First-principles data

Compound; Space group; Case; measured; Theory; Result
Cr2PAs; Pmn21; +2% uniaxial strain along [010]; -; GGA-PBE; "a-axis length 3.115 Å; b lattice parameter 5.645 Å; unit-cell parameter c 6.081 Å; mass per unit volume 6.519 g cm⁻³; ⟨dNN⟩ 2.346 Å; shortest P nearest-neighbour distance 2.304 Å"
NaRbCO₃; P3m1; -; -; GGA-PBEsol; "a-axis length 5.554 Å; unit-cell parameter c 7.100 Å; mass per unit volume 2.950 g cm⁻³; ⟨dNN⟩ 1.755 Å; shortest Na nearest-neighbour distance 2.411 Å; maximum first-shell bond length around sodium 3.416 Å"
RuVSi; Ima2; -; -; GGA-PBE; "a-axis length 6.914 Å; b lattice parameter 11.06 Å; unit-cell parameter c 6.389 Å"
NiCoW₂; Pmmm; +2.25% biaxial strain in the (001) plane; -; GGA-PBE; "a-axis length 2.730 Å; b lattice parameter 3.817 Å; unit-cell parameter c 5.265 Å; mass per unit volume 14.69 g cm⁻³; ⟨dNN⟩ 2.621 Å; shortest Co nearest-neighbour distance 2.632 Å"
Sn₃CuAu₂; Cm; -; -; r2SCAN meta-GGA; "a-axis length 13.11 Å; b lattice parameter 4.314 Å; unit-cell parameter c 9.154 Å; mass per unit volume 10.44 g cm⁻³; ⟨dNN⟩ 2.698 Å; β (conventional cell) 91.50 degrees"
bismuth monotelluride (BiTe); P-3m1; -3% biaxial strain in the (0001) plane; "unstrained BiTe (P-3m1): a = 4.422, c = 24.05 Å (diffraction); unstrained BiTe (tsumoite, P-3m1): density = 8.23 g/cm³"; PBE+D3(BJ); "a-axis length 4.286 Å; unit-cell parameter c 24.59 Å; mass per unit volume 8.572 g cm⁻³; ⟨dNN⟩ 3.073 Å; shortest Te nearest-neighbour distance 3.046 Å; maximum first-shell bond length around tellurium 3.491 Å"
NbTaTi₂Si₈; Cm; -; -; GGA-PBEsol; "a-axis length 7.051 Å; b lattice parameter 7.161 Å; unit-cell parameter c 7.001 Å; mass per unit volume 5.770 g cm⁻³; ⟨dNN⟩ 2.503 Å; β (conventional cell) 104.6 degrees"
Ba3Sn2Te7; I4/mmm; -; -; GGA-PBEsol; "a-axis length 5.573 Å; unit-cell parameter c 27.97 Å; mass per unit volume 5.896 g cm⁻³; ⟨dNN⟩ 3.014 Å; shortest Te nearest-neighbour distance 2.737 Å; maximum first-shell bond length around tellurium 3.132 Å"